Task: estimate the DFT (PBE) result for CoNi2TeO6 (space group R3).
Answer: net spin moment 0.30 μ_B/atom

Task: estimate the DFT (PBE) result for Pt5Co3Al8 (space group Pmmm).
Answer: net spin moment 0.15 μ_B/atom

Task: estimate the DFT (PBEsol) result for RuIrCo2 (space group C2/m) (uniaxially strained by -1.6% along [010]).
Answer: net spin moment 0.62 μ_B/atom

Task: estimate the DFT (PBEsol) result for HfV (space group P-6m2) (at 10 GPa).
Answer: net spin moment 0.46 μ_B/atom

Task: estimate the DFT-LDA result for MoReS2Se2 (space group P3m1).
Answer: net spin moment 0.00 μ_B/atom

Q: What does DFT (PBE) give for FeNiP (space group Pm)?
A: The net spin moment is 0.37 μ_B/atom.

Task: estimate the DFT (PBE) result for Ca3Mn2O7 (space group Cmcm).
Answer: net spin moment 0.50 μ_B/atom

Task: estimate the DFT (PBEsol) result for TiVO4 (space group I-4m2) (+1% (110) biaxial strain).
Answer: net spin moment 0.16 μ_B/atom

Q: What does DFT (PBEsol) give for RhCo (space group P-6m2) (+1% (0001) biaxial strain)?
A: The net spin moment is 1.25 μ_B/atom.

Task: estimate the DFT (PBE) result for LiRu2Tl (space group I4/mmm).
Answer: net spin moment 0.53 μ_B/atom

Task: estimate the PBE+U result for CrMnO3F2 (space group Cmcm).
Answer: net spin moment 0.71 μ_B/atom

Task: estimate the DFT (PBE) result for FeCo2NiB2 (space group Fmm2) (-3% (100) biaxial strain).
Answer: net spin moment 0.65 μ_B/atom

Task: estimate the DFT (r2SCAN) result for Sr2TiFeO6 (space group Fm-3m) (remark: doubtful: the run may have ended in a false, metastable or unconverged electronic or spin state).
Answer: net spin moment 0.25 μ_B/atom

Q: What does DFT (PBEsol) give for a sheet of V2Te3S?
A: The net spin moment is 0.24 μ_B/atom.

Q: What does DFT (PBE) give for ZrV2Cu9 (space group R-3m)?
A: The net spin moment is 0.49 μ_B/atom.

Task: estimate the DFT (r2SCAN) result for Co3Ni4Cu3 (space group P3m1) (remark: doubtful).
Answer: net spin moment 0.80 μ_B/atom

Task: estimate the DFT (PBEsol) result for Hf4Cr2BN (space group P-3m1).
Answer: net spin moment 0.55 μ_B/atom

Q: What does DFT (PBE) give for Ta3NbCr2N6 (space group Pm) (alternating spin-up and spin-down (001) planes)?
A: The net spin moment is 0.01 μ_B/atom.

Task: estimate the RPBE result for Fe3CoB4 (space group Pm) (uniaxially strained by +3% along [010]).
Answer: net spin moment 0.43 μ_B/atom

When Fe0.8Ni0.2 (alloy) is measured, the saturation moment per atom is 2.22 μB.
Task: estimate the DFT (PBEsol) result for Fe4Ni (space group R-3m).
Answer: net spin moment 2.17 μ_B/atom

Q: What does DFT (PBE) give for ZrVS4 (space group P-6m2) (+1% (0001) biaxial strain, out-of-plane dimension fixed)?
A: The net spin moment is 0.13 μ_B/atom.

Q: What does DFT (PBEsol) give for FePtNi6 (space group Pmm2)?
A: The net spin moment is 0.86 μ_B/atom.

Q: What does DFT (r2SCAN) give for CaCr4S8 (space group R-3m) (alternating spin-up and spin-down (10-10) planes)?
A: The net spin moment is 0.01 μ_B/atom.

Experimentally, Ni (Fm-3m) has a saturation moment per atom of 0.6 μB (bulk).
Q: What does DFT (PBE) give for hexagonal close-packed nickel?
A: The net spin moment is 0.66 μ_B/atom.

When Ni3Fe (Pm-3m) is measured, the saturation moment per atom is 1.2 μB (Cu3Au type, ordered, approximate).
Task: estimate the DFT (PBE) result for L12 Ni3Fe (space group Pm-3m).
Answer: net spin moment 1.18 μ_B/atom

Experimentally, FeCo2Ge (Fm-3m) has a net moment of 1.44 μB/atom.
Task: estimate the DFT (PBE) result for Heusler FeCo2Ge (space group Fm-3m).
Answer: net spin moment 1.36 μ_B/atom

Q: What does WC give for HfMnGe (space group P-62m) (uniaxially strained by +0.75% along [0001]) (remark: doubtful: the result may owe much to the strain of another method's geometry)?
A: The net spin moment is 0.54 μ_B/atom.

Task: estimate the DFT (r2SCAN) result for a sheet of MgFeClBr3.
Answer: net spin moment 0.67 μ_B/atom

Task: estimate the DFT (r2SCAN) result for MnFeGa2F10 (space group C2/m).
Answer: net spin moment 0.64 μ_B/atom

Q: What does DFT (PBEsol) give for CrFe3Ge8 (space group C222)?
A: The net spin moment is 0.34 μ_B/atom.

Task: estimate the DFT (PBEsol) result for K2Ni3SbO8 (space group R-3m).
Answer: net spin moment 0.21 μ_B/atom

Task: estimate the DFT (PBE) result for WCoGe (space group P-62m) (using the WPdGe cell parameters).
Answer: net spin moment 0.46 μ_B/atom